Computed values

Task: estimate the DFT (r2SCAN) result for Al2CoY in Cmcm, #63.
Answer: heat of formation -0.5 eV/atom

Q: What does DFT (LDA) give for Sc6Mg2O in Fm-3m, #225?
A: The heat of formation is -0.8 eV/atom.

Task: estimate the optB88-vdW result for BaAg2Ga3 in P6/mmm.
Answer: heat of formation -0.3 eV/atom

Q: What does LAK give for In4AsSb3 in Amm2, #38 (remark: doubtful: it includes the strain energy of another functional's geometry)?
A: The heat of formation is -0.3 eV/atom.

Task: estimate the DFT-PBEsol result for In6P2As3Sb in Pmm2.
Answer: heat of formation -0.2 eV/atom

Q: What does rSCAN give for PdBaAs in P-6m2, #187?
A: The heat of formation is -1.0 eV/atom.

Task: estimate the vdW-DF3-opt2 result for PbZrTiSe6 in R3, #146.
Answer: heat of formation -0.8 eV/atom

Q: What does r2SCAN+SOC give for SnGaMg5 in P4/mmm, #123?
A: The heat of formation is -0.1 eV/atom.

Q: What does DFT-PBEsol give for YAlWO6 in P312?
A: The heat of formation is -2.9 eV/atom.

Task: estimate the DFT-PBEsol result for AgTi3 in Pm-3n, #223.
Answer: heat of formation 0.0 eV/atom

Task: estimate the revTPSS result for calcium wolframate in I4_1/a, #88 (remark: doubtful: it includes the strain energy of another functional's geometry).
Answer: heat of formation -2.6 eV/atom
When CaWO4 (I41/a) is measured, the formation enthalpy is -392.5 kcal/mol (298 K).

Task: estimate the r2SCAN+D3(BJ)-ATM result for Mg4BrClI6 in Cm, #8.
Answer: heat of formation -1.6 eV/atom

Q: What does DFT-PBEsol give for SnInAu in P4_2/mmc, #131?
A: The heat of formation is -0.2 eV/atom.

Q: What does rev-vdW-DF2 give for SnRh2Fe in I4/mmm, #139 (remark: not the ground state)?
A: The heat of formation is -0.2 eV/atom.

Task: estimate the DFT (r2SCAN) result for wurtzite GaP in P63mc.
Answer: heat of formation -0.5 eV/atom
When GaP (F-43m) is measured, the formation enthalpy is -103.2 kJ/mol (298 K, tin solution calorimetry).

Q: What does DFT (LDA) give for Al6Ga3Zr2Hf in Fmmm, #69 (remark: doubtful: it includes the strain energy of another functional's geometry)?
A: The heat of formation is -0.5 eV/atom.

Q: What does hybrid DFT (HSE06) give for ZnIn2Se4 in P-42m?
A: The heat of formation is -0.7 eV/atom.

Q: What does mBEEF give for Zn4MgSe4Te in Imm2, #44?
A: The heat of formation is -0.8 eV/atom.

Q: What does PBEsol+D3(BJ) give for Al2Cs2As2S in C2/m, #12?
A: The heat of formation is -0.8 eV/atom.

Q: What does RPA@r2SCAN give for V3Mn in P4/mmm?
A: The heat of formation is -0.2 eV/atom.

Task: estimate the DFT (r2SCAN) result for scheelite-type YVO4 in I41/a.
Answer: heat of formation -3.3 eV/atom

Q: What does r2SCAN+SOC give for W2TaHf2N5 in P3m1, #156 (remark: doubtful: it includes the strain energy of another functional's geometry)?
A: The heat of formation is -1.0 eV/atom.

Q: What does SevenNet-0 (machine-learned potential) give for Ni2PdVGe2 in P4mm, #99?
A: The heat of formation is -0.4 eV/atom.

Task: estimate the hybrid DFT (HSE06) result for CuNi2Si in I4/mmm, #139.
Answer: heat of formation -0.3 eV/atom

Task: estimate the DFT (LDA) result for chalcopyrite magnesium germanium diarsenide.
Answer: heat of formation -0.2 eV/atom

Task: estimate the optB86b-vdW result for IrMn in Cmmm, #65 (remark: not the ground state; doubtful: it includes the strain energy of another functional's geometry).
Answer: heat of formation -0.1 eV/atom

Q: What does DFT (r2SCAN) give for Fe3CaSr2Si6 in C2/m, #12?
A: The heat of formation is -0.3 eV/atom.

Task: estimate the DFT (r2SCAN) result for SrCaAu2P2 in Imm2.
Answer: heat of formation -1.0 eV/atom

Q: What does DFT (LDA) give for Li2PbGeSe4 in I-42m?
A: The heat of formation is -0.7 eV/atom.

Q: What does MACE-MPA-0 (machine-learned potential) give for ZnPd3Ca2 in R-3m, #166?
A: The heat of formation is -0.7 eV/atom.

Task: estimate the DFT (r2SCAN) result for In2Au2MgSr in P-3m1, #164.
Answer: heat of formation -0.6 eV/atom

Task: estimate the hybrid DFT (HSE06) result for BaSrZnWO6 in F-43m.
Answer: heat of formation -2.5 eV/atom